When monoclinic Cs2Al2P2S in C2/m is calculated with HSE12s+SOC (remark: without LO-TO splitting), the top zone-centre optical mode is 443 cm^-1.

We ran r²SCAN on B19 MoRh and found that its lattice parameter a is 4.402 Å, its b-axis length is 2.734 Å, its length of lattice vector c is 4.812 Å, its crystal density is 11.40 g/cm³, its mean distance to the closest neighbouring atom is 2.696 Å and its shortest Mo–neighbor distance in the first coordination shell is 2.696 Å.

When tetragonal Zr5Ru3 in P4/mmm (-1.5% uniaxial strain along [110]) is calculated with GGA-PBEsol, the near-Fermi-level density of states (DOS, window half-width ≈ 0.2 eV) is 0.701 states/eV per atom, the strain energy is 2.025 meV per atom and the uniaxial stress (tension positive) is -2.372 GPa.

When orthorhombic ZnTiO3 in Pnma (on the lattice of ZnZrO3) is calculated with GGA-PBEsol (remark: doubtful: a control may not isolate what it is meant to, or may not be quite as described), the relative permittivity εr (electronic contribution, averaged over directions) is 7.170.

When tetragonal NbAs in I4_1md (-1.2% biaxial strain in the (100) plane) is calculated with HSE, the strain energy is 4.867 meV per atom and the mean in-plane stress σ∥ (positive = tensile) is -3.323 GPa.

We ran r²SCAN on tetragonal LiCu2BiS4 in I-42m (-1.5% biaxial strain in the (001) plane) and found that its mean atomic volume is 20.7 Å³/atom.

When orthorhombic Zn2ZrO4 in Pbam is calculated with GGA-PBEsol, the CBM effective mass is 0.34 mₑ.

When trigonal ordered Si0.5Ge0.5 in P-3m1 (-0.75% biaxial strain in the (0001) plane) is calculated with TPSS, the mean atomic volume is 20.9 Å³/atom.

We ran r²SCAN+D3(BJ) on orthorhombic SbO2At in Cmcm (+1% biaxial strain in the (001) plane) and found that its mean atomic volume is 20.5 Å³/atom.

When KBa2TaO5 in Immm is calculated with HLE16 (remark: doubtful), the directionally averaged hole effective mass (harmonic mean) is 4.868 mₑ.

We ran PET-OMat-S (machine-learned potential) on orthorhombic TaRuAl in Imma and found that its Hill shear modulus is 66.55 GPa, its modulus of elasticity (Hill average) is 179.9 GPa, its Poisson's ratio (Voigt–Reuss–Hill average) is 0.352, its polycrystalline longitudinal sound velocity is 5.126 km s⁻¹, its aggregate shear-wave velocity VS is 2.450 km s⁻¹ and its elastic Debye temperature θD is 329.5 K.

When L12 LaSn3 in Pm-3m is calculated with GGA-PBEsol (remark: doubtful), the near-Fermi-level density of states (DOS, window half-width ≈ 0.2 eV) is 0.591 states/eV per atom.

When MgSb2 in I4122 is calculated with GGA-PBEsol, the CBM effective mass is 0.17 mₑ.

We ran r²SCAN on tetragonal PtTiCuAl in P4_2/mmc and found that its heat of formation is -0.60 eV per atom.

When Cs2MoOBr5 in I4mm (+1.5% biaxial strain in the (001) plane) is calculated with N12-SX, the largest local spin magnetic moment μ_spin is 0.867 μB.

When Sn2CGe in I-42d is calculated with r²SCAN, the heat of formation is 0.50 eV per atom.

We ran r²SCANh on monoclinic KNa2SbSe3S in Cm and found that its calculated smallest valence-to-conduction band gap at the same k-point is 2.214 eV.

When WTi2S2Se4 in Cm is calculated with HSE06+D3(BJ), the heat of formation is -1.04 eV per atom.

As measured, unstrained NiAl (Pm-3m) has a volume of 11.96 Å³/atom (diffraction). When beta-NiAl (-1% uniaxial strain along [110]) is calculated with PET-MAD-S 1.6 (machine-learned potential), the mean atomic volume is 11.7 Å³/atom.

We ran HSE on Cu5Si in P-62m and found that its near-Fermi-level density of states (DOS, window half-width ≈ 0.2 eV) is 0.250 states/eV per atom.

We ran r²SCAN-L on FeCoPd2P2 in P-4m2 and found that its near-Fermi-level density of states (DOS, window half-width ≈ 0.4 eV) is 0.603 states/eV per atom.

When monoclinic ordered K0.5Rb1.5TlI3 in C2 is calculated with GGA-PBEsol, the heat of formation is -1.34 eV per atom.

When tetragonal Ca2Ir2GaSi in P4mm is calculated with GGA-PBEsol, the room-temperature resistivity is 31.4 μΩ cm.

In experiments on K2ZnGeO4 (Pca21), the highest zone-centre phonon is 801.5 cm⁻¹ (powder, Raman). We ran SevenNet-l3i5 (machine-learned potential) on tetragonal K2ZnGeO4 in I-4 (remark: without LO-TO splitting) and found that its top zone-centre optical mode is 718 cm^-1.